Simulation summary

HgAs2 (Pna21) | PET-OMat-S (machine-learned potential) | bulk modulus B 37 GPa
Sn₆STe₅ (P3̄m1, #164), -4.5% biaxial strain parallel to (101̄0) | r²SCAN | lowest optical phonon frequency at Γ (imaginary shown as negative) -66.28 1/cm
CdSnSiO5 (C2/c) | MACE-MPA-0 (machine-learned potential) | cell volume per atom 12.7 Å³/atom
LiNbO3-type MgTiO₃ | LDA+U | cell volume per atom 9.9 Å³/atom; vs experiment: MgTiO3 (R-3): volume 10.25 Å³/atom (diffraction)
KNaLiVS₄ (I4̄, #82) | WC | hole effective mass (harmonic mean over directions) 1.082 mₑ
AgCuIn₄ (P4/mmm, #123) | PBEsol | calculated bandgap energy 0.00 eV
Y₂IrNiB₂N₂ (P4̄m2, #115) | TPSS | DOS near E_F (about ±0.2 eV) 0.315 states/eV per atom
K₂SbO₃F (I4mm, #107) | AM05 | calculated bandgap energy 1.15 eV
Cu3Au-type Pt₃In, uniaxially strained by +3.6% along [001] | r2SCAN+SOC | DOS near E_F (about ±0.2 eV) 0.703 states/eV per atom | average v_F 3.497 10⁵ m/s | uniaxial stress (tension positive) 5.466 GPa
Ca4Cu3AuGa2 (Cm), +1% biaxial strain in the (001) plane | r²SCAN | d_max from Au to its first coordination shell 3.140 Å | lattice strain perpendicular to the (001) planes -0.460 %
Al₄NP₂Sb (P4̄m2, #115), +0.8% biaxial strain parallel to (110) | HSE06 (remark: without LO-TO splitting) | highest Γ-point phonon frequency 503 1/cm
ScAlB4 (P6/mmm), 1 + 1 superlattice | PBEsol | second-order elastic constant C33 404.7 GPa | second-order elastic constant C44 54.61 GPa | orientationally averaged unscreened plasma frequency 5.741 eV | ω_p (basal plane) 4.973 eV | c-axis Drude plasma frequency 7.031 eV | (ρλ)_avg over directions 11.81 10⁻¹⁶ Ω m²
β-InSe (P63/mmc), +0.5% uniaxial strain along [11-20] | LDA | lowest optical phonon frequency at Γ (imaginary shown as negative) 15.53 1/cm
TaNi6Sn (P4/mmm) | PBEsol | DOS near E_F (about ±0.2 eV) 0.574 states/eV per atom | polycrystalline shear modulus in the Voigt-Reuss-Hill approximation 94.80 GPa | Young's modulus (Voigt–Reuss–Hill average) 247.6 GPa | second-order elastic constant C11 309.8 GPa | second-order elastic constant C12 166.5 GPa | second-order elastic constant C13 165.8 GPa
InBiSbTe (P1̄, #2) | HISS (remark: doubtful: it includes the strain energy of another functional's geometry) | mixing enthalpy with respect to P1̄ InSb₂Te and P1̄ InBi₂Te -4.116 meV atom⁻¹
CdBe4S2Se3 (Imm2), +3% uniaxial strain along [010], other dimensions held | r²SCAN (remark: without LO-TO splitting) | highest Γ-point phonon frequency 580 1/cm
SrCa₂Sb₂ (P3̄m1, #164), lattice parameters set to SrCa₂As₂ values | LDA | calculated bandgap energy 0.96 eV
NaLiBe2Sb2 (P-3m1), +2.4% uniaxial strain along [11-20] | GW (G0W0 from HSE06) | calculated minimum vertical band gap 2.117 eV
HfPdAgCd (F4̄3m, #216) | vdW-DF-cx | cell volume per atom 17.6 Å³/atom
HgZn₄S₅ (I4̄, #82), +0.8% biaxial strain parallel to (001) | r2SCAN0 | calculated minimum vertical band gap 3.458 eV
GaAlB₂N₄ (Amm2, #38) | MACE-MPA-0+D3(BJ) (machine-learned potential) | enthalpy of formation -0.89 eV/atom
orthorhombic BaSi₂, uniaxially strained by -3% along [010] | CAM-B3LYP | calculated minimum vertical band gap 4.289 eV; vs experiment: BaSi2 (Pnma): smallest direct gap 1.39 eV (film, 500 nm, 295 K, direct absorption edge from photocurrent spectrum)
VNi₅ (C2/m, #12), uniaxially strained by +1% along [001] | PET-OMat-S (machine-learned potential) | lowest optical phonon frequency at Γ (imaginary shown as negative) 172.6 1/cm
NaCu₂PSe₂S₂ (Fmm2, #42) | LDA (remark: doubtful) | hole effective mass (harmonic mean over directions) 0.583 mₑ